Calculated properties

BiSbSeTe2 [Cm, No. 8] by r2SCAN+rVV10 (remark: doubtful: it includes the strain energy of another functional's geometry) => E_form -0.25 eV atom⁻¹
WSSe [R3m], sheet, 2 layers by r2SCAN+rVV10 (remark: doubtful) => E_vac − E_VBM 5.81 eV
Pb3SSeTe [P3m1, No. 156], Bi-on-Pb substitution (Bi_{Pb}) (next to 3 S and 3 Se), site fraction 1/12 by DFT (LDA) => a-axis length 4.326 Å, lattice constant c 10.35 Å, average of the 6 shortest interatomic distances from the doping site 2.914 Å, per-atom volume change ΔV/V0 -0.290 %
CaSrH4(0 1 0) slab [Pmc21, No. 26], 20.8 Å thick film by SCAN => E_vac − E_VBM 4.08 eV
NbTa2Ge6(0 0 1) slab [C222, No. 21], 20.4 Å thick film by DFT (r2SCAN) (remark: doubtful: it includes the strain energy of another functional's geometry) => surface energy 1.90 J/m2
HfTe2 (hafnium ditelluride) [P-3m1, No. 164] by PBE+D3(BJ) => E_form -0.82 eV atom⁻¹
SrFe2As2 [I4/mmm], (101) surface, 11.3 Å film by DFT-PBE (remark: doubtful) => surface energy 1.24 J/m2
Mg2SiGeN4 [Pc, No. 7] by PBE+D3 (remark: doubtful: it includes the strain energy of another functional's geometry) => E_form -0.96 eV atom⁻¹
MoWS2Se2 [Cm, No. 8], freestanding sheet, number of layers: 1 by HSE06@PBE => theoretical band gap Eg 2.25 eV; vs expt.: MoWS2Se2 (alloy, P63/mmc): optical gap 1.74 eV (nanostructure, UV-Vis absorbance)
Al2CuS4, Ge-on-Al substitution (Ge_{Al}) (4-fold site) in a sheet, site fraction 1/8 by DFT-PBEsol (remark: doubtful) => WF 6.64 eV
ZrPI, Te-on-I substitution (Te_{I}) in a sheet, 11.1% Te-doped by r2SCAN+rVV10 (remark: doubtful) => WF 6.63 eV
cubic STO [Pm-3m, No. 221] by DFT-PBE => theoretical largest eigenvalue gap in the neighborhood of the Fermi level 1.880 eV, theoretical HOMO-LUMO energy gap ΔEHL 1.880 eV; vs expt.: band gap 3.2 eV (298 K)
L11 NiCu [R-3m], (10-10) surface, 5.0 Å film by DFT-PBEsol => surface energy 2.39 J/m2
Al2GaIn3N6 [P3m1, No. 156], neutral Ga antisite on the Al site (Ga_{Al}) (site 2 of 2), vs. pure elements, 36 atoms/cell by DFT (LDA) (remark: doubtful: it includes the strain energy of another functional's geometry) => E_form 1.68 eV
MoWGeSi3(0 1 0) slab [Amm2, No. 38], 6.9 Å thick film by PET-MAD-S 1.6 (machine-learned potential) => surface energy 2.04 J/m2
NbRu2Al [P4/mmm] by DFT-PBE => a-axis length 3.114 Å, lattice constant c 6.099 Å, theoretical density 9.040 g/cm3, mean nearest-neighbor separation 2.669 Å, min. internuclear distance 2.659 Å
WMoSi4 [Cmme] by PET-MAD-S 1.6 (machine-learned potential) => GH 176.4 GPa, VRH-averaged elastic modulus E 407.1 GPa
CdAs(0 0 1) slab [Pbca, No. 61], 4.1 Å thick film by DFT-PBE => surface energy 0.35 J/m2
NbTaLiNaS6 [R3, No. 146] by MACE-MPA-0 (machine-learned potential) => cell volume per atom 21.1 A^3/atom
tetradymite-type Bi2SeTe2, freestanding sheet, 3-layer slab by r2SCAN+D3(BJ) => conduction band minimum below the vacuum level 4.57 eV
Zn3STe2 [Cm, No. 8] by DFT-PBE => theoretical minimum direct band gap 0.596 eV
1T-PtSSe by PBE+D3(BJ) => a-axis length 3.677 Å, lattice constant c 4.709 Å
Si2GeSn [R3m, No. 160], As-on-Sn substitution (As_{Sn}), site fraction 1/7 by DFT (r2SCAN) => a-axis length 4.074 Å, lattice constant c 20.02 Å, average of the 4 shortest interatomic distances from the doping site 2.436 Å, per-atom volume change ΔV/V0 -0.939 %
AgRu3(1 1 0) slab [P4/mmm, No. 123], 3.8 Å thick film by DFT-PBE => theoretical band gap Eg 0.00 eV
InGaNAs [Pmc21] by RPBE => electronic DOS in a window of about ±0.4 eV centered on the Fermi energy 0.171 states/eV per atom
WC (tungsten carbide), (11-20) surface slab, about 9 Å thick, with phosphorus in place of the outermost carbon by DFT (r2SCAN) => electronic DOS in a window of about ±0.2 eV centered on the Fermi energy 0.518 states/eV per atom
Ga2AlNP2 [Imm2] by DFT-PBE => theoretical minimum direct band gap 0.376 eV
Ga2AsN [P-4m2, No. 115] by DFT-PBEsol => a-axis length 3.590 Å, lattice constant c 5.091 Å, theoretical density 5.779 g/cm3, mean nearest-neighbor separation 2.133 Å, mean Ga–neighbor distance (2 nearest neighbors) 2.055 Å
Ge3C [P63mc, No. 186], neutral Cu interstitial (Cu_{i}), 32-atom supercell, Ge-rich conditions by PBE+D3 (remark: doubtful: it includes the strain energy of another functional's geometry) => E_form 2.23 eV
ZrSiC2(10-10) slab [P63mc, No. 186], 5.7 Å thick film by DFT (LDA) (remark: doubtful: it includes the strain energy of another functional's geometry) => surface energy 1.58 J/m2
Cr5Te8 [C2/m, No. 12] by DFT (LDA) => a-axis length 11.20 Å, unit cell dimension b 7.722 Å, lattice constant c 8.706 Å
SnCu3(0001) slab [P63/mmc, No. 194], 8.5 Å thick film by SevenNet-l3i5 (machine-learned potential) => surface energy 0.89 J/m2